DFT results

1. CoAsS in Pca21, (010) surface, no spin: r2SCAN+rVV10 surface energy per unit area 1.23 J/m²
2. Ti3SnO8 in Cmmm, #65: HSE theoretical E_g^dir 3.36 eV, theoretical fundamental gap including spin–orbit effects 3.36 eV
3. ZrGeTe3 in Pnma, #62: HSE theoretical E_g^dir 0.41 eV, theoretical fundamental gap including spin–orbit effects 0.26 eV
4. LaHBr2 in P63/mmc, #194: AMSET without the carriers' screening of phonons (r2SCAN's bands fitted to HSE06's, with spin-orbit coupling) n-type carrier mobility at 600 K computed with AMSET 4 cm² V⁻¹ s⁻¹, (S²σ)_max (n-type, T = 600 K, AMSET) 2.8 μW/(cm K²), n-type Seebeck coefficient S (10¹⁹ cm⁻³, 600 K, AMSET) -365 uV/K, peak n-type ZT at 600 K with an assumed lattice thermal conductivity 0.12, AMSET-calculated n-type mobility at 600 K along the axis with the second-highest mobility 6 cm² V⁻¹ s⁻¹, intrinsic electron–polar-phonon scattering rate at 600 K 377.0 per ps
5. Sc10Ge3Sb3 in P-62m, #189: the bands' velocities (r2SCAN, with PBEsol's spin-orbit correction) Drude plasma frequency from r2SCAN, SOC-corrected where applicable 2.18 eV
6. L12 Ni3In: r2SCAN, with independent particles imaginary refractive index k of the film at 193 nm 1.74, index of refraction of the film at 193 nm 1.42
7. Lu2TeS2 in Immm: Boltzmann equation in r2SCAN+rVV10 coherence fraction κ_C/(κ_P + κ_C) at 300 K from r2SCAN BTE calculations 1.64 %, max-to-min anisotropy ratio of the phonon thermal conductivity at 300 K from r²SCAN BTE calculations 1.60, minimum over directions of the lattice thermal conductivity κ_l at 300 K from r2SCAN Boltzmann transport 3.37 W/mK, mean phonon Γ/ω at 300 K (r2SCAN BTE) 4.45 %, average κ_L at 300 K (BTE, r2SCAN) 4.70 W/mK
8. BiMg2O2(AsO4) in Cmcm, #63: r2SCAN with independent particles and HSE06's gap, at long wavelengths static birefringence Δn (IPA) 0.071, long-wavelength refractive index (IPA) 1.86
9. Ca2SnO4 in Pbam, wavelength: 203, thickness: 2000, diameter: 50, bias: 3, gap: HSE06, bands: semilocal, shift: 1.24: AMSET (on r2SCAN's bands) (remark: with an input set by hand) electron mobility (μ_e) in the PD 99.6 cm² V⁻¹ s⁻¹, photodiode hole mobility μ_h 3.7 cm² V⁻¹ s⁻¹
10. (11-21)-oriented YPd2Al3 surface in P6/mmm, #191: r²SCAN surface energy per unit area 1.59 J/m²
11. Ag2CdSnTe2Se2 in Fmm2, #42: r2SCAN+rVV10 shear modulus G 12 GPa, modulus of elasticity 33 GPa
12. LuTa3O9 in P21/m, #11: r2SCAN+rVV10 bulk modulus B 160 GPa
13. CeNiTeO6 in P42nm: r2SCAN+U average volume per atom 12.6 Å3/atom
14. In3PTe2Se in Pmn21: r2SCAN+rVV10 average volume per atom 31.1 Å3/atom
15. LaZn9Al2 in I41/amd, #141: r²SCAN formation enthalpy -0.23 eV/atom
16. KLi2BO3 in Pnma, (011) surface: r2SCAN+rVV10 surface energy per unit area 0.60 J/m²
17. Ca7Tl2AlO2 in Amm2, #38: vdW-DF-cx net spin moment 0.00 μ_B/atom
18. Y2In2Se5 in P-3m1, #164: r2SCAN+rVV10 shear modulus G 17 GPa, modulus of elasticity 43 GPa
19. chalcopyrite ZnSiP2: HSE06 with spin-orbit coupling where it matters, at 300 K hole density-of-states effective mass (HSE06) 0.51 m₀
20. LuCu2O4 in I41/a, #88: Meep, on r2SCAN+U with the gap of HSE06 polarization extinction ratio (PER) of the wire grid at 248 nm 20.3 dB, wire-grid transmittance T at λ = 248 nm 46 %
21. CaAg2 in Imma: r²SCAN formation enthalpy -0.28 eV/atom [measured: formation enthalpy = -72 kJ/mol (by solution calorimetry)]
22. La3Mg2TaO9 in P21/c, #14: HSE formation enthalpy -3.29 eV/atom
23. Sc2OSe2 in Pnma, #62: HSE formation enthalpy -2.51 eV/atom
24. Cd3(AsO4)2 in P21/c: HSE theoretical E_g^dir 3.43 eV